Calculated properties

Compound & Symmetry & System & Functional & Remark & Result & measured \\
\hline
monoclinic ordered Ta$_{1.5}$Nb$_{0.5}$O$_{5}$ & Pm & -3.6% equibiaxial strain in (010), other strain components zero & GGA-PBE & - & mean distance to the nearest neighbour 1.921 Å; shortest distance from Nb to its first shell of neighbours 1.893 Å; longest distance from Nb to its first shell of neighbours 2.111 Å & - \\
hexagonal ordered Sn$_{0.25}$Ge$_{0.75}$ & P$\bar{6}$m2 & -2% equibiaxial strain in (0001) & B3PW91 & doubtful & calculated band gap 0.27 eV & - \\
MgGdFe4 & F-43m & - & PET-OMat-S (machine-learned potential) & not the ground state; without LO-TO splitting & highest zone-center phonon frequency 252 cm⁻¹ & - \\
monoclinic silver copper germanide Ag$_{5}$CuGe$_{2}$ & Pm & - & PET-MAD-S 1.6 (machine-learned potential) & - & formation energy 0.16 eV per atom & - \\
RuPtCu2Al8 & C222 & - & TPSS & - & density of states within about 0.4 eV of the Fermi level 0.424 states/eV per atom & - \\
orthorhombic hafnium zirconium titanium oxide HfZrTi$_{2}$O$_{8}$ & Pmm2 & - & r²SCAN & doubtful: it includes the strain energy of another functional's geometry & formation energy -3.51 eV per atom & - \\
monoclinic GaAl$_{2}$B$_{2}$N$_{5}$ & Cm & ε_[001] = -2%, uniaxial & GGA-PBEsol & - & volume 8.6 Å³ per atom & - \\
trigonal ordered In$_{0.5}$Al$_{0.5}$P & P3m1 & +1% equibiaxial strain in (11$\bar{2}$0) & GW (G₀W₀@PBE) & - & calculated smallest direct gap 2.182 eV & In0.5Al0.5P (alloy, F-43m): smallest direct gap 2.69 eV (film, 5 K) \\